DFT results

Calculations on Tl3Cu5O4 (space group C2) with PBEsol (remark: doubtful) yield a directional harmonic mean hole mass ⟨1/m_h*⟩⁻¹ of 1.028 m_e.
Calculations on trigonal Sn₂Si₃C₄Ge (space group P3m1) with rev-vdW-DF2 yield a length of lattice vector a of 3.168 Å, a c lattice constant of 16.80 Å, a crystal density of 5.030 g/cm3 and a mean nearest-neighbor separation of 2.042 Å.
With PET-OMat-S (machine-learned potential), we obtain for CdBeSSe (space group Cm) an isotropic shear modulus μ (Hill approximation) of 27.99 GPa, a Hill Young's modulus E_H of 72.79 GPa, a Voigt-Reuss-Hill Poisson ratio ν_VRH of 0.300, a v_L (polycrystal) of 4.654 km s⁻¹, a S-wave velocity of the polycrystalline material of 2.487 km s⁻¹ and a θ_D^el of 298.2 K.
In experiments on unstrained MgO (Fm-3m), the electronic permittivity is 2.95 (table mostly at 300 K). In experiments on unstrained MgO (periclase, Fm-3m), the refractive index is 1.66 (at 4300 nm). Calculations on magnesium monoxide (-0.8% biaxial strain in the (001) plane) with PBE yield a frequency of the lowest Γ-point optical mode (negative values denote imaginary frequencies) of 352.0 cm^-1, an average ε_∞ of 3.150, an isotropically averaged refractive index n(λ → ∞) of 1.775 and an optical anisotropy Δn (n_e − n_o) of 0.009.
With r2SCAN, we obtain for C11b NbSi2 (space group I4/mmm) (+1% biaxial strain in the (001) plane) a DOS within ~0.2 eV of E_F of 0.298 states/eV per atom, an average Fermi velocity of 7.165 10⁵ m/s, a strain energy E_s of 2.947 meV/atom and a half-trace of the in-plane stress tensor (compression negative) of 3.441 GPa.
Calculations on rhombohedral MoZr₂Ti₂C₅ (space group R3m) with PBEsol yield a DOS within ~0.2 eV of E_F of 0.260 states/eV per atom.
Calculations on orthorhombic Sn₂Cu₃Ag₃ (space group Pmm2) (-2% biaxial strain in the (001) plane) with PBEsol yield a DOS within ~0.2 eV of E_F of 0.275 states/eV per atom and a half-trace of the in-plane stress tensor (compression negative) of -2.627 GPa.
Measurements on unstrained MoS2 (R3m) find a volume of 17.68 Å³/atom (diffraction). Calculations on rhombohedral moly disulfide (+2% uniaxial strain along [0001]) with PET-OMat-S+D3(BJ) (machine-learned potential) yield an average volume per atom of 17.8 Å^3/atom.